We ran EAM (force field) on the rhombohedral W4Ti (0001) surface in R-3m (4.6 Å slab) and found that its surface energy is 3.34 J/m2. When SiGe3N4O2 in P1 is calculated with DFT-LDA, the electron effective mass is 0.44 m_e. When an In-on-Sn substitution in monoclinic SnTi2ZrTe8 in P2/m (1 out of 4) is calculated with DFT (PBE), the density of states within about 0.4 eV of the Fermi level is 0.499 states/eV per atom. When the (111) surface of W in Im-3m (14.6 Å film) is calculated with DFT (PBE), the theoretical band gap is 0.00 eV. In experiments on bulk W (Im-3m), the band gap is 0 eV (a metal, no gap). We ran DFT-LDA on rhombohedral Hg3B2O6 in R-3c (remark: doubtful: it relaxed to a cell whose proportions differ from the given one's by over 8%) and found that its volume is 12.3 Å³/atom. Experimentally, it has a volume of 13.55 Å³/atom (293 K, diffraction). When monoclinic Zn4S2SeTe in Cm is calculated with PET-MAD-S 1.6+D3(BJ) (machine-learned potential) (remark: without LO-TO splitting), the highest zone-center phonon is 314 cm-1. When a Hf-on-Ti substitution in monoclinic Al3Ti in C2/m (1 out of 6) is calculated with DFT-LDA, the density of states within about 0.4 eV of the Fermi level is 0.581 states/eV per atom. We ran r²SCAN+rVV10 on a neutral Ga self-interstitial in trigonal Ga3PSb2 in P3m1 (cell size N_atoms = 24) and found that its density of states within about 0.4 eV of the Fermi level is 0.125 states/eV per atom. When a freestanding sheet of orthorhombic Sb4S3Se3 in Pmn21 (2-layer slab) is calculated with DFT-LDA, the electron affinity is 4.63 eV. We ran rev-vdW-DF2 on a sheet of MoO3-II in P21/m (1 layer) and found that its theoretical band gap is 1.66 eV. As measured, bulk MoO3 (Pnma) has a band gap of 2.8 eV (powder, diffuse reflectance). When the (110) surface of TiMoSi4 in F222 (6.1 Å film) is calculated with DFT (PBE), the mean distance to the nearest neighbour is 2.448 Å, the distance between the film's outermost nuclei is 5.564 Å and the shortest distance between two atoms is 2.365 Å. When corundum-type In2O3 in R-3c is calculated with MACE-MPA-0 (machine-learned potential), the volume is 13.2 Å³/atom. When it is measured, the volume is 12.61 Å³/atom (diffraction).